Simulation summary

compound	symmetry	system	functional	remark	result	lab value
aluminum nitride (AlN)	-	+1% uniaxial strain parallel to [1-100]	PBEsol	-	E_strain 0.999 meV atom⁻¹; uniaxial stress (+ tensile, − compressive) 3.167 GPa	-
Ta2MoCo9	R3m	+1.6% (0001) biaxial strain	EAM (force field)	-	cell volume per atom 12 A^3/atom	-
ordered Si0.5Ge0.5	P-3m1	-	MS2	-	theoretical lowest direct bandgap 1.125 eV	-
yttrium oxytelluride (Y2O2Te)	I4/mmm	-1% (001) biaxial strain	PBE	-	theoretical lowest direct bandgap 2.306 eV	-
K2CaC2O6	R-3m	-	PBEsol	without LO-TO splitting	ω_max(Γ) 1419 1/cm	highest zone-centre phonon = 1401 cm⁻¹ (Raman spectroscopy)
smithsonite (zinc carbonate)	R-3c	+1.5% equibiaxial strain in (0001), other strain components zero	PBEsol	-	lowest zone-center optical phonon frequency (negative if imaginary) 144.6 1/cm; mean clamped-ion dielectric constant 3.486; n_∞ (orientational average) 1.867; birefringence (n_e − n_o) -0.266	unstrained ZnCO3 (R-3c): refractive index = 1.7; unstrained ZnCO3 (smithsonite, R-3c): size of the birefringence = 0.23 (at 589 nm)
wurtzite aluminum arsenide	P63mc	-	PBEsol	-	ΔH_f -0.4 eV/atom	AlAs (F-43m): formation enthalpy = -28 kcal/mol
silver metasilicate (Ag2SiO3)	Cmcm	-	PBEsol	-	conduction-band effective mass 0.67 m_e	-
MnTiO3	R3c	at 2.5 GPa	PBEsol	-	conduction-band effective mass 1.82 m_e	-
ScCu3In2O6	C2/m	+1.2% (001) biaxial strain	PBEsol	-	cell volume per atom 14 A^3/atom	-
MnCu2	Pnma	uniaxial strain ∥ [100]: +4.5%, transverse dimensions constant	PBE	-	mean distance to the closest neighbouring atom 2.599 Å; distance from manganese to the closest atom in its first coordination shell 2.576 Å; longest center-to-vertex distance in the Mn coordination polyhedron 2.742 Å	-
ordered Hf0.25Zr0.25Ti0.5GeSi	C222	-0.75% uniaxial strain parallel to [010]	r2SCAN	-	N(E) within ~0.4 eV of E_F 0.326 states/eV per atom; E_strain 1.024 meV atom⁻¹; uniaxial stress (+ tensile, − compressive) -2.454 GPa	-
CdBiO2Cl	P21/m	-	PBE+D3(BJ)	doubtful	directionally averaged hole effective mass (harmonic mean) 2.250 m_e	-
gallium nitride (GaN)	-	-	PBEsol	-	elastic stiffness constant C33 381.5 GPa; elastic stiffness constant C44 91.08 GPa; Poisson's ratio ν_H in the Hill approximation 0.262; empirically estimated Vickers hardness 16.12 GPa; longitudinal wave velocity of the polycrystalline aggregate 7.359 km/s; speed of sound (shear waves, polycrystal) 4.180 km/s	C33 = 398 GPa (single crystal, 300 K), C44 = 105 GPa (wurtzite, single crystal, bulk), Poisson's ratio = 0.255 (isotropic average of measured elastic constants), microindentation hardness = 10.2 GPa (wurtzite), longitudinal speed of sound = 7.799 km/s (single crystal, average of measured single-crystal elastic constants), transverse speed of sound = 4.444 km/s (single crystal, average of measured single-crystal elastic constants)
ordered W0.5Mo0.5SSe	Pm	-1.5% (001) biaxial strain	PBE+D3(BJ)	-	cell volume per atom 18 A^3/atom	-
PdNi3GeSi3	Pm	-2.25% biaxial strain in the (100) plane	MS2	-	theoretical bandgap 0.0 eV	-
Sc3Fe2O7	Cm	-	PBE+U	-	largest single-site spin moment (m_max) 4.250 μB	-
ordered W0.5Mo0.5S2	-	sheet, uniaxial ΔL/L_0 = -1% along the in-plane direction orthogonal to a shortest lattice vector	r2SCAN	-	ionization energy 6.0 eV	-
α-lithium aluminum oxide	-	+2% (0001) biaxial strain	PBE+D3(BJ)	-	E_strain 9.453 meV atom⁻¹; mean in-plane stress (negative in compression) 9.162 GPa	-
NbZrVN3	Fmm2	-	PBE	-	cell volume per atom 11 A^3/atom	-
Au3In3N2P2	P4mm	-	PBE	-	N(E) within ~0.2 eV of E_F 0.382 states/eV per atom	-
2H-silicon carbide	P63mc	+0.75% (0001) biaxial strain	PBE	-	conduction-band effective mass 0.36 m_e	unstrained SiC (α, P63mc): electron mass = 0.6 m_e (averaged effective mass)
In6AlN7	C2/m	-	SevenNet-l3i5 (machine-learned potential)	without LO-TO splitting	ω_max(Γ) 563 1/cm	-
NbW2MoSe8	P3m1	-	GFN1-xTB (tight binding)	-	cell volume per atom 19 A^3/atom	-